Calculated properties

We ran r²SCAN on RaBr4 in P-1 and found that its calculated band gap is 2.17 eV.
When a (10-10) film of Ti2Rh3Cu (about 7 Å thick ({211} on the underlying cubic axes), with Mn for the outermost Cu) is calculated with HSE06, the calculated band gap is 0.00 eV.
When a thin film exposing the (001) face of RbNaMgO2 (~9 Å thick, indexed on the ordered crystal's axes, outermost Rb replaced by Tl) is calculated with HSEsol+SOC, the calculated band gap is 3.13 eV.
We ran HSE06 on Ge3Te4 in R-3m and found that its calculated band gap is 0.00 eV.
We ran HSE06 on the (010) face of GeSiO4 in Cmmm (d_slab = 15.3 Å) and found that its calculated band gap is 4.38 eV.
When Na2HgF4 in C2/m is calculated with HSE06, the calculated band gap is 4.31 eV.
When BaRa2Al3Si3H3 in R3 is calculated with HSE06, the calculated band gap is 1.27 eV.
When AgAu3O6 in P1 is calculated with HSE06, the calculated band gap is 2.00 eV.
We ran HISS on the (100) surface of CaMnOS in Cmc21 (3.7 Å film) (remark: not the ground state; doubtful: the cells may differ in a second way, such as a distortion that only some of them made, so their differences needn't come from the stated change) and found that its calculated band gap is 3.25 eV.
When the (100) face of ZrCuGeAs in P4/nmm (d_slab = 7.4 Å) is calculated with r2SCAN+SOC, the calculated band gap is 0.00 eV.
We ran PBEsol on Sr3SeS2 in P-3m1 (remark: doubtful: it relaxed to a cell whose proportions differ from the given one's by over 8%) and found that its calculated band gap is 2.11 eV.
We ran mTASK on Hf2SnS4Se2 in Cm and found that its calculated band gap is 1.56 eV.
When the (110) face of Fe3GaAl2 in P4/mmm (d_slab = 8.1 Å) is calculated with HISS, the calculated band gap is 0.00 eV.
We ran evGW@r2SCAN on InGaAl4P2Sb4 in Cm and found that its calculated band gap is 1.61 eV.
We ran PBE0 on Be4Zn3CdS2Te6 in Fmm2 and found that its calculated band gap is 2.89 eV.
When the (010) face of CoCu3 in C2/m (d_slab = 7.4 Å) is calculated with r²SCAN, the calculated band gap is 0.00 eV.
When the (100) face of MnAu2Ag in I-4m2 (d_slab = 6.0 Å) is calculated with r²SCAN, the calculated band gap is 0.00 eV.
We ran TPSSh on Al5GaS6 in Cm and found that its calculated band gap is 2.30 eV.
When the (010) face of Mg5VRh6 in Cmmm (d_slab = 12.9 Å) is calculated with vdW-DF-C09, the calculated band gap is 0.00 eV.
We ran HSE12s on Cu2GeSe3 in Cc and found that its calculated band gap is 0.88 eV. Measurements on it find a band gap of 0.81 eV (300 K, optical absorption edge).
We ran HSE06 on the (001) face of Ba5P4 in Cmce (d_slab = 4.2 Å) and found that its calculated band gap is 0.65 eV.
When a thin film exposing the (110) face of Y5Te (thickness of about 13 Å, with substitution of the outermost Y by La) is calculated with HSE06, the calculated band gap is 0.00 eV.
When the (11-20) face of Li2CaAg2P2 in R-3m (d_slab = 10.6 Å) is calculated with HSE06, the calculated band gap is 0.68 eV.
We ran HSE06 on TaNbO5 in P4/nmm and found that its calculated band gap is 4.18 eV.
We ran r²SCAN on LiMgBN2 in I-4m2 and found that its calculated band gap is 2.97 eV.
When CaMgRu2O6 in P312 is calculated with HSEsol (remark: not the ground state; doubtful), the calculated band gap is 0.70 eV.
When the (11-20) surface of AlTiSiN in P63mc (5.7 Å film) is calculated with r²SCAN, the calculated band gap is 0.00 eV.
When the (10-11) face of AlB2-type UB2 (d_slab = 11.0 Å) is calculated with HSE06, the calculated band gap is 0.00 eV. In the lab, bulk UB2 (P6/mmm) shows a band gap of 0 eV (a metal, no gap).
We ran PBEsol+D3 on the (0001) face of Zn6InGa8 in R-3 (d_slab = 9.4 Å) and found that its calculated band gap is 0.00 eV.
When the (100) face of Au9Sn in C2/m (d_slab = 4.7 Å) is calculated with HSE06, the calculated band gap is 0.00 eV.
When the (11-20) face of Sc4C2SbTe in P-6m2 (d_slab = 5.2 Å) is calculated with PBEsol, the calculated band gap is 0.00 eV.
We ran LDA on In3Se4 in C2/m and found that its calculated band gap is 0.00 eV. Experimentally, In3Se4 (phase not stated) has an optical gap of 0.55 eV (approximate, self-doped n-type).